## monoclinic LiPb₂BrCl₄ (C2/m)
hybrid DFT (HSE06) results
calculated least direct gap: 4.14 eV
calculated band gap with spin-orbit coupling: 3.34 eV
calculated least direct gap with spin-orbit coupling: 3.40 eV

## monoclinic Cs₃Rb₂I₅ (C2/m)
hybrid DFT (HSE06) results
calculated least direct gap: 4.94 eV
calculated band gap with spin-orbit coupling: 4.60 eV
calculated least direct gap with spin-orbit coupling: 4.60 eV

## monoclinic CrTaMoO₆ (C2/c)
r²SCAN+U results
calculated least direct gap: 0.90 eV
calculated band gap with spin-orbit coupling: 0.90 eV

## NaGaSeS (Cc)
hybrid DFT (HSE06) results
calculated least direct gap: 3.28 eV
calculated band gap with spin-orbit coupling: 3.26 eV

## CaFeSn2O6 (P42/nmc)
r²SCAN+U results
calculated least direct gap: 1.17 eV
calculated band gap with spin-orbit coupling: 1.04 eV

## monoclinic Rb₃TbSb₂Te₆ (C2/m)
hybrid DFT (HSE06) results
remark: 4f levels left out
calculated least direct gap: 1.99 eV

## monoclinic FrMoCl₆ (C2/c)
hybrid DFT (HSE06) results
calculated least direct gap: 1.28 eV

## CuSH (P21)
hybrid DFT (HSE06) results
calculated least direct gap: 2.78 eV
calculated band gap with spin-orbit coupling: 2.75 eV

## FrGdSe2 (R-3m)
hybrid DFT (HSE06) results
calculated least direct gap: 2.69 eV
calculated band gap with spin-orbit coupling: 2.46 eV

## monoclinic Li₃Ce₂AgS₆ (C2/m)
DFT (r2SCAN) results
calculated least direct gap: 0.36 eV

## monoclinic YGaO₃ (C2/c)
hybrid DFT (HSE06) results
calculated least direct gap: 5.27 eV
calculated band gap with spin-orbit coupling: 5.10 eV

## A-site-ordered perovskite LaCu₃Fe₄O₁₂
hybrid DFT (HSE06) results
calculated least direct gap: 2.13 eV

## monoclinic Cs₃Ta₂S₁₁ (P2₁/c)
hybrid DFT (HSE06) results
calculated least direct gap: 2.68 eV
calculated band gap with spin-orbit coupling: 2.65 eV
calculated least direct gap with spin-orbit coupling: 2.67 eV

## monoclinic As₂P (Cm)
r²SCAN+rVV10 results
calculated least direct gap: 0.41 eV

## monoclinic TlPbMnCl₅ (C2/c)
r²SCAN+U+rVV10 results
calculated least direct gap: 4.11 eV
calculated band gap with spin-orbit coupling: 3.50 eV

## ZnSeO4 (Pnma)
hybrid DFT (HSE06) results
calculated least direct gap: 4.53 eV
calculated band gap with spin-orbit coupling: 4.50 eV

## monoclinic FrAlF₄·2H₂O (C2/c)
hybrid DFT (HSE06) results
calculated least direct gap: 8.31 eV
calculated band gap with spin-orbit coupling: 8.15 eV
calculated least direct gap with spin-orbit coupling: 8.27 eV

## Ba3LaPu2O9 (C2/m)
DFT (r2SCAN) results
calculated least direct gap: 0.19 eV
calculated band gap with spin-orbit coupling: 0.16 eV

## KAgMgBr4 (P21/m)
hybrid DFT (HSE06) results
calculated least direct gap: 4.24 eV
calculated band gap with spin-orbit coupling: 4.18 eV

## cubic GaW₄S₈ (F-43m)
hybrid DFT (HSE06) results
calculated least direct gap: 0.67 eV

## rhombohedral C₁₅H₂₄CrN₃ (R3)
hybrid DFT (HSE06) results
calculated least direct gap: 5.20 eV

## BaMg2(PO4)2 (P-3)
hybrid DFT (HSE06) results
calculated least direct gap: 6.63 eV
calculated band gap with spin-orbit coupling: 6.63 eV

## orthorhombic CaGeSe₂ (Pmc2₁)
hybrid DFT (HSE06) results
calculated least direct gap: 0.98 eV
calculated band gap with spin-orbit coupling: 0.91 eV

## SrSc2F8 (C2/m)
hybrid DFT (HSE06) results
calculated least direct gap: 8.19 eV
calculated band gap with spin-orbit coupling: 8.10 eV

## triclinic C₉H₁₀N₄O₃ (P-1)
hybrid DFT (HSE06) results
calculated least direct gap: 4.50 eV
calculated band gap with spin-orbit coupling: 4.50 eV

## Li2CuAsO4 (Pmn21)
hybrid DFT (HSE06) results
calculated least direct gap: 2.82 eV
calculated band gap with spin-orbit coupling: 2.49 eV

## V2O3 (C2/c)
GW (G₀W₀@HSE06) results
calculated least direct gap: 2.34 eV
calculated band gap with spin-orbit coupling: 2.24 eV
quasiparticle weight at valence top: 0.74
quasiparticle weight at conduction bottom: 0.75
experiment: band gap = 0.6 eV (at an unstated temperature)

## tetragonal Sr₅Au₂O₈ (I4/mmm)
hybrid DFT (HSE06) results
calculated least direct gap: 2.98 eV
calculated band gap with spin-orbit coupling: 2.96 eV
calculated least direct gap with spin-orbit coupling: 2.96 eV

## rhombohedral CoCr₂TiO₆ (R3)
hybrid DFT (HSE06) results
calculated least direct gap: 3.67 eV

## trigonal Ac₂H₂SeS (P-3m1)
hybrid DFT (HSE06) results
calculated least direct gap: 3.38 eV
calculated band gap with spin-orbit coupling: 3.23 eV
calculated least direct gap with spin-orbit coupling: 3.34 eV

## monoclinic KTlOsCl₆ (C2)
hybrid DFT (HSE06) results
calculated least direct gap: 1.58 eV

## trigonal Rb₃EuSb₂O₆ (P-3m1)
hybrid DFT (HSE06) results
calculated least direct gap: 2.79 eV